Computed values

Calculations on K₂TiBr₄I₂ (space group C2/m) with HSE06 yield a formation energy of -1.53 eV/atom. Calculations on Rb₂SeCl₆ (space group Fm3̄m) with LDA (remark: doubtful: it includes the strain energy of another functional's geometry) yield a formation energy of -1.34 eV/atom. With SevenNet-l3i5 (machine-learned potential), we obtain for Gd₆Cu₂ZnAg₃ (space group I4mm) a formation energy of -0.30 eV/atom. Calculations on ZrMn6GaPb5 (space group P-6m2) with r²SCAN (remark: not the ground state; doubtful: it includes the strain energy of another functional's geometry) yield a formation energy of 0.16 eV/atom. Calculations on Li₃BrI₂ (space group Imm2) with PET-OMat-S (machine-learned potential) yield a formation energy of -1.45 eV/atom. With PBEsol, we obtain for MgHgTe2 (space group Aem2) a formation energy of -0.48 eV/atom. Calculations on LiB₃S₅ (space group P1) with r²SCAN-L (remark: doubtful: it includes the strain energy of another functional's geometry) yield a formation energy of -0.66 eV/atom. Calculations on AgAuGa2Te8 (space group P-1) with r²SCAN (remark: doubtful: it includes the strain energy of another functional's geometry) yield a formation energy of -0.07 eV/atom. Calculations on Cu₃SbSe₄ (space group Pc) with r²SCAN yield a formation energy of -0.18 eV/atom. Measurements on Cu3SbSe4 (I-42m) find a formation enthalpy of -178.6 kJ/mol, or -0.2314 eV/atom (powder, 298 K, EMF). With HSE06, we obtain for Na₂SnBrI₃ (space group I4mm) a formation energy of -1.01 eV/atom. With HSE06, we obtain for NbMoAuAl₅ (space group Pmm2) a formation energy of -0.42 eV/atom. With HSE06+D3(BJ), we obtain for ZrPt₂SSe₅ (space group P3m1) (remark: doubtful: it includes the strain energy of another functional's geometry) a formation energy of -0.85 eV/atom. Calculations on Pt5IrGe3 (space group Amm2) with PBEsol yield a formation energy of -0.30 eV/atom. With PBEsol, we obtain for MgZrBi (space group P4/nmm) a formation energy of -0.41 eV/atom. With vdW-DF, we obtain for Mg₃CdO₄ (space group R3̄m) (remark: doubtful: it includes the strain energy of another functional's geometry) a formation energy of -2.44 eV/atom. Calculations on ThRhAs (space group P4̄3m) with r²SCAN yield a formation energy of -0.54 eV/atom. Calculations on Mg₄RhCu₂Ag (space group R3̄m) with r²SCAN yield a formation energy of -0.22 eV/atom. With r²SCAN, we obtain for Sr₂Cd₃ZnGa₄ (space group P4̄m2) a formation energy of -0.34 eV/atom. With optB86b-vdW, we obtain for La3Se4 (space group R-3m) (remark: doubtful: it includes the strain energy of another functional's geometry) a formation energy of -1.93 eV/atom. When La3Se4 (I-43d) is measured, the formation enthalpy is -1340 kJ/mol (298 K). Calculations on Cd3Hg2Se5 (space group Imm2) with PBEsol yield a formation energy of -0.41 eV/atom. With r²SCAN, we obtain for Pb₂GeSiP₄ (space group I4̄) a formation energy of 0.00 eV/atom. With MACE-MPA-0+D3(BJ) (machine-learned potential), we obtain for Ba2LaRuO6 (space group P-1) a formation energy of -2.60 eV/atom. Calculations on LaTeF (space group P4/nmm) with SevenNet-l3i5 (machine-learned potential) yield a formation energy of -2.75 eV/atom. Calculations on CH₇Ga₃O (space group P1̄) with LDA (remark: doubtful: it includes the strain energy of another functional's geometry) yield a formation energy of 0.07 eV/atom. With SevenNet-0 (machine-learned potential), we obtain for LiNdSe₂ (space group R3̄m) a formation energy of -1.67 eV/atom. With HSE06, we obtain for Cd₂Ta₃O₈ (space group C2/m) (remark: doubtful: it includes the strain energy of another functional's geometry) a formation energy of -2.16 eV/atom. Calculations on TiTlBr₆ (space group R3̄) with SevenNet-l3i5 (machine-learned potential) yield a formation energy of -1.05 eV/atom. With SCAN, we obtain for Cr₂GaC MAX phase (remark: doubtful: it includes the strain energy of another functional's geometry) a formation energy of -0.02 eV/atom. Calculations on SrCuO₂ (space group Cmmm) with PBEsol yield a formation energy of -1.72 eV/atom. Calculations on BaSi₂ (space group P6/mmm) with SCAN (remark: doubtful: it includes the strain energy of another functional's geometry) yield a formation energy of -0.34 eV/atom. Measurements on BaSi2 (Pnma) find a formation enthalpy of -36.6 kcal/mol, or -0.529 eV/atom (298 K). With PET-OMAD-S (machine-learned potential), we obtain for V2MoWS8 (space group Pmm2) (remark: doubtful: it includes the strain energy of another functional's geometry) a formation energy of -0.97 eV/atom. With r²SCAN, we obtain for PdTa2O6 (space group P42/mnm) a formation energy of -2.41 eV/atom.